{"formula": "orthorhombic PbHfO3", "sg": "Amm2", "case": "(100) plane strained biaxially by -1.2%", "xc": "r2SCAN meta-GGA", "hole conductivity effective mass (directional harmonic mean) [m₀]": 0.589, "ΔE vs. the undeformed cell [meV/atom]": 4.285, "mean in-plane stress σ∥ (positive = tensile) [GPa]": -3.948}
{"formula": "SnSi3O8", "sg": "C2/m", "xc": "r2SCAN meta-GGA", "hole conductivity effective mass (directional harmonic mean) [m₀]": 1.337}
{"formula": "monoclinic Sn4Se5S3", "sg": "Cm", "case": "uniaxial strain ε = -0.5% along [100]", "xc": "r2SCAN+D3(BJ)", "remark": "doubtful", "hole conductivity effective mass (directional harmonic mean) [m₀]": 0.683}
{"formula": "orthorhombic Na6Cl5I", "sg": "Cmmm", "xc": "DFT (PBE)", "remark": "doubtful", "hole conductivity effective mass (directional harmonic mean) [m₀]": 1.338}
{"formula": "trigonal TiSn2S5Se", "sg": "P3m1", "xc": "r2SCAN meta-GGA", "hole conductivity effective mass (directional harmonic mean) [m₀]": 0.565}
{"formula": "Ti2N2O", "sg": "Cmc21", "xc": "DFT (PBE)", "remark": "doubtful", "hole conductivity effective mass (directional harmonic mean) [m₀]": 1.834}
{"formula": "orthorhombic Ge2N2O", "sg": "Cmc2_1", "case": "-1.5% [001] uniaxial strain, lateral dimensions fixed", "xc": "GLLB-SC", "hole conductivity effective mass (directional harmonic mean) [m₀]": 1.689}
{"formula": "trigonal GeBi3SbTe7", "sg": "P3m1", "case": "(0001) plane strained biaxially by +1.2%", "xc": "DFT-LDA", "hole conductivity effective mass (directional harmonic mean) [m₀]": 0.112}
{"formula": "Ga4Al2P3As3", "sg": "P-4m2", "xc": "DFT-LDA", "hole conductivity effective mass (directional harmonic mean) [m₀]": 0.187}
{"formula": "hexagonal In2GaAlO6", "sg": "P-6m2", "xc": "RPBE+D3", "hole conductivity effective mass (directional harmonic mean) [m₀]": 2.041}
{"formula": "tetragonal LaSc2S4Br", "sg": "P4/mmm", "case": "+4.5% [001]/[100] shear strain", "xc": "r2SCAN meta-GGA", "hole conductivity effective mass (directional harmonic mean) [m₀]": 0.624, "ΔE vs. the undeformed cell [meV/atom]": 1.442, "shear stress [GPa]": 0.351}
{"formula": "Cs2ZnSeSO6", "sg": "R-3m", "xc": "DFT (PBEsol)", "remark": "doubtful", "hole conductivity effective mass (directional harmonic mean) [m₀]": 6.957}
{"formula": "monoclinic Ge4S2SeTe", "sg": "Pm", "case": "(001) in-plane biaxial strain of +2%, no out-of-plane cell relaxation", "xc": "rSCAN", "hole conductivity effective mass (directional harmonic mean) [m₀]": 0.811}
{"formula": "tetragonal SnSiO4", "sg": "I4_1md", "case": "(001) plane strained biaxially by -1.2%", "xc": "r2SCAN meta-GGA", "hole conductivity effective mass (directional harmonic mean) [m₀]": 1.362, "ΔE vs. the undeformed cell [meV/atom]": 3.826, "mean in-plane stress σ∥ (positive = tensile) [GPa]": -4.763}
{"formula": "Sc2Ge2Se5", "case": "sheet, under an in-plane biaxial strain of -1%", "xc": "DFT (PBE)", "remark": "doubtful", "hole conductivity effective mass (directional harmonic mean) [m₀]": 0.473}
{"formula": "rhombohedral KLaSTe", "sg": "R3m", "xc": "DFT-LDA", "hole conductivity effective mass (directional harmonic mean) [m₀]": 0.565}
{"formula": "GeHf5N8", "sg": "Pm", "xc": "DFT (PBE)", "remark": "doubtful", "hole conductivity effective mass (directional harmonic mean) [m₀]": 1.658}
{"formula": "monoclinic YAlO3", "sg": "Cm", "xc": "DFT (PBE)", "remark": "doubtful", "hole conductivity effective mass (directional harmonic mean) [m₀]": 1.026}
{"formula": "GeY2Sb2Te7", "sg": "P3m1", "xc": "DFT-LDA", "hole conductivity effective mass (directional harmonic mean) [m₀]": 0.345}
{"formula": "tetragonal SrSnO3", "xc": "DFT (PBEsol)", "remark": "doubtful", "hole conductivity effective mass (directional harmonic mean) [m₀]": 1.905}
{"formula": "hexagonal BN", "case": "+1.12% [11-20]/[1-100] shear strain", "xc": "DFT (PBE)", "remark": "doubtful", "hole conductivity effective mass (directional harmonic mean) [m₀]": 0.948}
{"formula": "anatase-type ZrO2", "sg": "I4_1/amd", "xc": "mBJ", "hole conductivity effective mass (directional harmonic mean) [m₀]": 2.563}
{"formula": "Ge4SSe2Te", "sg": "Pm", "xc": "rev-vdW-DF2", "hole conductivity effective mass (directional harmonic mean) [m₀]": 0.528}
{"formula": "orthorhombic SrCaZr2O6", "sg": "Imm2", "xc": "r2SCAN+rVV10", "remark": "doubtful", "hole conductivity effective mass (directional harmonic mean) [m₀]": 2.178}
{"formula": "rock-salt MgS", "sg": "Fm-3m", "xc": "r2SCAN meta-GGA", "hole conductivity effective mass (directional harmonic mean) [m₀]": 0.526, "melting temperature Tm [K]": 2080, "expt.": "melting point = 2227 °C (cubic)"}
{"formula": "orthorhombic Sc2GaAlN4", "sg": "Imm2", "case": "uniaxial strain ε = +1.5% along [010]", "xc": "r2SCAN meta-GGA", "hole conductivity effective mass (directional harmonic mean) [m₀]": 0.362}
{"formula": "β-InSe", "case": "(0001) plane strained biaxially by -3%", "xc": "DFT-LDA", "hole conductivity effective mass (directional harmonic mean) [m₀]": 0.258, "ΔE vs. the undeformed cell [meV/atom]": 14.31, "mean in-plane stress σ∥ (positive = tensile) [GPa]": -2.855, "expt.": "unstrained InSe (gamma-rhombohedral, R3m): hole mass = 0.17 m_e (along c, quoted measured value from earlier work)"}
{"formula": "tetragonal CdZnTe2", "sg": "P-4m2", "xc": "r2SCAN meta-GGA", "hole conductivity effective mass (directional harmonic mean) [m₀]": 0.222}
{"formula": "Sb2SSeTe", "sg": "R3m", "case": "+1.5% biaxial strain in the (0001) plane", "xc": "GLLB-SC", "remark": "doubtful", "hole conductivity effective mass (directional harmonic mean) [m₀]": 0.211}
{"formula": "W2S3Se", "case": "sheet, +3% uniaxial strain along a shortest lattice vector", "xc": "GFN1-xTB (tight binding)", "remark": "doubtful", "hole conductivity effective mass (directional harmonic mean) [m₀]": 1.151}
{"formula": "HfO2", "sg": "Pca21", "case": "+1% uniaxial strain along [100]", "xc": "DFT (PBE)", "hole conductivity effective mass (directional harmonic mean) [m₀]": 1.957, "ΔE vs. the undeformed cell [meV/atom]": 0.895, "σ (uniaxial, tension positive) [GPa]": 2.771}
{"formula": "trigonal BaSb2O6", "sg": "P-31m", "xc": "RPBE", "remark": "doubtful", "hole conductivity effective mass (directional harmonic mean) [m₀]": 4.648}